Measurements on C (Fd-3m) find a smallest direct gap of 7.06 eV (extrapolated to 0 K, by spectroscopic ellipsometry, on type IIa diamond, or 7.14 eV by another analysis of the spectra). C (R$\bar{3}$) was studied in PBE0@PBE, where its computed direct gap E$_g$,dir equals 6.744 eV.

Within DFT-LDA, HfNb$_2$CN$_2$ (P3m1) (+1.5% biaxial strain in the (0001) plane) is found to have a unit-cell edge length a of 3.177 Å, a c-axis lattice parameter of 7.540 Å, a D$_{calc}$ of 10.19 g/cc, a mean nearest-neighbour distance of 2.211 Å, a shortest center-to-vertex distance in the C coordination polyhedron of 2.217 Å and a longest C bond length in the first coordination shell of 2.249 Å.

ThGa$_2$ (I4$_1$/amd) (+1.6% biaxial strain in the (001) plane) was studied in MACE-MPA-0 (machine-learned potential) (remark: without LO-TO splitting), where its ω$_{max}$(Γ) equals 253 cm^-1.

Within PBE+U, Rb$_4$Cr$_2$O$_5$ (Cm) is found to have a highest spin moment of any atom of 2.780 μB.